Computed values

Sn3C2Ge [P63mc]; GGA-PBEsol; formation energy from the elements 0.7 eV per atom
Zr3SiO8 [Amm2, #38], on the lattice of Zr3TiO8; PW91; theoretical lowest direct bandgap 3.371 eV
TiHf2NbO8 [Cmm2]; WC; magnetization M 0.1 Bohr magnetons per atom
TiTaRuCu [F-43m]; GGA-PBE; cell parameter a 6.246 Å; theoretical density 10.72 g cm⁻³; average distance from each atom to its closest neighbor 2.705 Å; shortest center-to-vertex distance in the Cu coordination polyhedron 2.705 Å; distance from Cu to its farthest first-shell neighbor 2.705 Å
PbSi4Ge5 [I-4m2]; GGA-PBE; V/N 24 A^3/atom
SnAu2Ag [F-43m, #216]; GGA-PBEsol; cell parameter a 6.682 Å; theoretical density 13.81 g cm⁻³; average distance from each atom to its closest neighbor 2.893 Å
ThO2 [Fm-3m, #225], +2% biaxial strain in the (001) plane; r²SCAN (remark: doubtful); me* 1.51 mₑ
A-type Sc2O3; r²SCAN; harmonic average of the effective mass of holes over crystal directions 0.841 mₑ
SnZr2Se6, nanosheet; GGA-PBE; E_vac − E_CBM 5.9 eV
BaSeO3 [P21/m]; GGA-PBEsol; mean Se-site bond distance (CN = 3) 1.719 Å
Rb6SbPTe8 [Amm2, #38]; GGA-PBE; me* 0.71 mₑ
Al2PAs [R3m]; DFT-LDA; theoretical Eg 1.3 eV
CaKCO3F [P-6m2, #187], -1.2% biaxial strain in the (0001) plane; GGA-PBEsol; static relative permittivity 8
Co3MnB4O12 [R-3, #148]; PBE+U; magnetization M 0.5 Bohr magnetons per atom
tetragonal WSi2; GGA-PBE; V/N 14 A^3/atom [experimental value: volume = 13.48 Å³/atom (diffraction)]
VZrN2 [P4/mmm, #123]; GGA-PBEsol; V/N 10 A^3/atom
ZrRbCsCl6 [F-43m, #216]; GGA-PBEsol (remark: doubtful); me* 1.93 mₑ
H2InFeO4 [Pm]; AM05 (remark: not the ground state); magnetization M 0.6 Bohr magnetons per atom
V3MoNi8 [C2/m]; GGA-PBEsol; shortest center-to-vertex distance in the Ni coordination polyhedron 2.482 Å; distance from Ni to its farthest first-shell neighbor 2.576 Å
Hf3Si3N8 [R3], +1.5% uniaxial strain along [0001]; HSE06@PBE; theoretical Eg 4.0 eV
Hf3SiO8 [P2/m, #10]; GGA-PBEsol (remark: doubtful); average distance from each atom to its closest neighbor 1.946 Å; c-axis length 9.350 Å; mean Hf-site bond distance (CN = 6) 2.063 Å
TiSrO3 [Amm2, #38], -0.8% uniaxial strain along [100]; GGA-PBE (remark: doubtful: the cell may not be fully relaxed); theoretical lowest direct bandgap 2.394 eV [experimental value: unstrained TiSrO3 (cubic perovskite, Pm-3m): smallest direct gap = 3.75 eV]
LiLaCrO4 [P4/nmm]; PBE+U; magnetization M 0.0 Bohr magnetons per atom
ZnCa4O5 [I4/mmm, #139]; rigid-ion Morse (force field); Hill shear modulus 68.63 GPa; VRH Young's modulus 173.7 GPa; elastic constant C11 204.9 GPa; elastic constant C12 106.0 GPa; elastic constant C13 53.88 GPa; elastic constant C33 273.6 GPa
AlGa2InAs4 [Pm, #6], +1.6% uniaxial strain along [010]; GGA-PBEsol; distance from As to its farthest first-shell neighbor 2.621 Å; average lateral strain -0.404 %
FeTl2GeTe4 [I-42m, #121]; GGA-PBEsol; magnetization M 0.0 Bohr magnetons per atom
GaBNP [R3m, #160]; HSE06@PBE; theoretical lowest direct bandgap 1.657 eV
Cd2I3Cl [R-3m], +0.8% biaxial strain in the (0001) plane; HSE06@PBE; theoretical Eg 2.7 eV
CrNb2Hf2N5 [R3m, #160], -1.5% biaxial strain in the (0001) plane; SevenNet-0 (machine-learned potential); V/N 11 A^3/atom
Sn6Re6Gd [P6/mmm, #191]; PBE+U; largest local magnetic moment (spin contribution) 6.920 μ_B
shandite Sn2Co3S2, spins alternating (0001) planes; GGA-PBE; mean density of states in a window of roughly ±0.4 eV centred on EF 0.588 states/eV per atom; largest local magnetic moment (spin contribution) 0.280 μ_B; energy relative to the ferromagnetically initialized state 11.41 meV per Co atom [experimental value: Sn2Co3S2 (rhombohedral shandite, R-3m): ordered moment = 0.3 μB (for Co, earlier transport measurements as cited)]
In2GaAlO6 [P-6m2]; GGA-PBE (remark: doubtful: it includes the strain energy of another functional's geometry); formation energy from the elements -1.9 eV per atom